Calculated properties

| Compound | Symmetry | System | experiment | Method | Remark | Result |
|---|---|---|---|---|---|---|
| TaO2 | Fm-3m, cubic | - | - | r2SCAN | - | density of states within about 0.2 eV of the Fermi level 1.454 states/eV per atom; mean Fermi velocity 1.776 10⁵ m/s; energy relative to the rutile structure 290.8 meV/atom |
| BaPtSi3 | I4mm, tetragonal | -4.5% (001) biaxial strain | - | WC | - | density of states within about 0.2 eV of the Fermi level 0.275 states/eV per atom; energy relative to the unstrained cell 49.89 meV/atom; mean in-plane stress, positive in tension -9.604 GPa |
| Pt5Cu2Ni | R-3m, rhombohedral | - | - | PBEsol | - | density of states within about 0.2 eV of the Fermi level 1.131 states/eV per atom; spin polarisation near the Fermi level -4.48 %; largest spin moment on one atom 0.470 μB |
| V2W2Mo3 | C2/m, monoclinic | -2.25% (001) biaxial strain | - | r2SCAN | doubtful: the average over energy may be far from the value at the Fermi level itself, and can even change the other way | density of states within about 0.2 eV of the Fermi level 0.487 states/eV per atom |
| Pd2Te | P63/mmc, hexagonal | - | - | M11-L | - | density of states within about 0.2 eV of the Fermi level 0.617 states/eV per atom |
| Ag5Cu3 | I4mm, tetragonal | - | - | HSE06 | - | density of states within about 0.2 eV of the Fermi level 0.210 states/eV per atom |
| PdCuSn4 | P4/mmm | on the lattice of PdAgSn4 | - | r2SCAN | - | density of states within about 0.2 eV of the Fermi level 0.356 states/eV per atom; shear modulus (Hill average) 13.78 GPa; Young's modulus (Hill average) 38.15 GPa; elastic constant C11 76.01 GPa; elastic constant C12 50.71 GPa; elastic constant C13 41.99 GPa |
| MnCo7 | Fm-3m, cubic | under 9 GPa | - | PBEsol | - | density of states within about 0.2 eV of the Fermi level 1.452 states/eV per atom; spin polarisation near the Fermi level -10.57 %; largest spin moment on one atom 1.632 μB |
| Co2NiPd3 | P3m1, trigonal | at the lattice parameters of Co2NiCu3 | - | MGGAC | - | density of states within about 0.2 eV of the Fermi level 0.873 states/eV per atom; spin polarisation near the Fermi level -65.51 %; largest spin moment on one atom 2.030 μB |
| TiIr2Ga | I4/mmm | -3% uniaxial strain along [001] | - | r2SCAN | - | density of states within about 0.2 eV of the Fermi level 0.236 states/eV per atom; mean Fermi velocity 7.151 10⁵ m/s; energy relative to the unstrained cell 10.62 meV/atom; uniaxial stress, positive in tension -8.094 GPa |
| UPtGa5 | P4/mmm | - | - | PBEsol+SOC | not the ground state | density of states within about 0.2 eV of the Fermi level 0.958 states/eV per atom; largest orbital moment on one atom, in size 0.805 μB |
| CoPd2 | Immm | - | - | LDA | - | density of states within about 0.2 eV of the Fermi level 0.942 states/eV per atom; mean Fermi velocity 3.350 10⁵ m/s; spin polarisation near the Fermi level -68.77 %; largest spin moment on one atom 1.935 μB; magnetocrystalline anisotropy (positive for an easy axis) 0.016 meV/atom; magnetocrystalline anisotropy per volume (positive for an easy axis) 0.192 MJ/m³ |
| Sr2MgCd3 | Cm | - | - | LDA | - | density of states within about 0.2 eV of the Fermi level 0.669 states/eV per atom |
| Au3GaTe4 | I-42m, tetragonal | - | - | WC | - | density of states within about 0.2 eV of the Fermi level 0.547 states/eV per atom |
| ZrAgZn | P-62m, hexagonal | - | - | r2SCAN+SOC | - | density of states within about 0.2 eV of the Fermi level 0.755 states/eV per atom |
| PuRh3 | Pm-3m, cubic | (111) in-plane biaxial strain of +3.6%, no out-of-plane cell relaxation | - | HSE06 | doubtful: the cells may be in different spin or electronic states, so their differences needn't come from the stated change | density of states within about 0.2 eV of the Fermi level 0.835 states/eV per atom; mean Fermi velocity 3.974 10⁵ m/s; energy relative to the unstrained cell -29.67 meV/atom; mean in-plane stress, positive in tension 13.07 GPa |
| TiMoSe4 | Cm, monoclinic | - | - | r2SCAN+D3(BJ) | - | density of states within about 0.2 eV of the Fermi level 0.542 states/eV per atom |
| HfZrTaS6 | R3, rhombohedral | at the lattice parameters of HfZrTaSe6 | - | r2SCAN+D3(BJ) | - | density of states within about 0.2 eV of the Fermi level 0.529 states/eV per atom |
| AlB2-type CrB2 | - | - | ordered moment = 0.5 μB (hexagonal C32 (AlB2-type), single crystal, for Cr, neutron scattering) | WC | - | density of states within about 0.2 eV of the Fermi level 0.806 states/eV per atom; mean Fermi velocity 2.783 10⁵ m/s; spin polarisation near the Fermi level 52.69 %; largest spin moment on one atom 1.110 μB |
| TiTa2Al2 | P4/mbm, tetragonal | - | - | PBEsol | - | density of states within about 0.2 eV of the Fermi level 0.669 states/eV per atom; shear modulus (Hill average) 104.2 GPa; Young's modulus (Hill average) 257.2 GPa; elastic constant C11 285.1 GPa; elastic constant C12 72.25 GPa; elastic constant C13 125.7 GPa |
| Pt2TaS6 | C2/m, monoclinic | - | - | TM | - | density of states within about 0.2 eV of the Fermi level 0.567 states/eV per atom |
| Sr2CoPO6 | Fm-3m, cubic | - | - | PBEsol | - | density of states within about 0.2 eV of the Fermi level 0.376 states/eV per atom; spin polarisation near the Fermi level -99.94 %; shear modulus (Hill average) 95.41 GPa; Young's modulus (Hill average) 242.5 GPa; largest spin moment on one atom 2.822 μB; Poisson's ratio (Hill average) 0.271 |
| Pd4Zn3Al | I4/mmm, tetragonal | - | - | PBEsol | - | density of states within about 0.2 eV of the Fermi level 0.345 states/eV per atom; elastic constant C11 277.0 GPa; elastic constant C12 77.35 GPa; elastic constant C13 146.4 GPa; elastic constant C33 222.9 GPa; elastic constant C44 82.99 GPa |
| TaC | P-62m | -3% biaxial strain in the (10-10) plane | - | LAK | - | density of states within about 0.2 eV of the Fermi level 0.503 states/eV per atom |
| Zr2CrN | P63/mmc | - | - | HSE06 | not the ground state | density of states within about 0.2 eV of the Fermi level 0.487 states/eV per atom; spin polarisation near the Fermi level 6.12 %; largest spin moment on one atom 3.652 μB |
| SrCuO2 | P4/mmm, tetragonal | at the lattice parameters of SrAgO2 | - | LDA | - | density of states within about 0.2 eV of the Fermi level 0.407 states/eV per atom; mean Fermi velocity 3.583 10⁵ m/s |
| Ti2N2Te | P-3m1 | - | - | r2SCAN | - | density of states within about 0.2 eV of the Fermi level 0.290 states/eV per atom; shear modulus (Hill average) 62.89 GPa; Young's modulus (Hill average) 162.2 GPa; elastic constant C11 242.5 GPa; elastic constant C12 141.1 GPa; elastic constant C13 62.54 GPa |
| ordered Hf0.5Ti1.5P | I4mm, tetragonal | - | - | optB88-vdW | - | density of states within about 0.2 eV of the Fermi level 0.587 states/eV per atom |
| Cu6AlGe | P4/mmm, tetragonal | at the lattice parameters of Cu6InGe | - | r2SCAN+rVV10 | - | density of states within about 0.2 eV of the Fermi level 0.299 states/eV per atom |
| Nb8Fe | Fmmm | at 2 GPa | - | MS0 | - | density of states within about 0.2 eV of the Fermi level 0.957 states/eV per atom |
| TiNi5Cu2 | I4/mmm, tetragonal | (001) in-plane biaxial strain of +1.6%, no out-of-plane cell relaxation | - | HSE06 | - | density of states within about 0.2 eV of the Fermi level 0.228 states/eV per atom; energy relative to the unstrained cell 6.599 meV/atom; mean in-plane stress, positive in tension 5.672 GPa |
| RbIrAsO6 | P312, trigonal | - | - | OFR2 | - | density of states within about 0.2 eV of the Fermi level 0.570 states/eV per atom; spin polarisation near the Fermi level 30.94 %; largest spin moment on one atom 0.842 μB |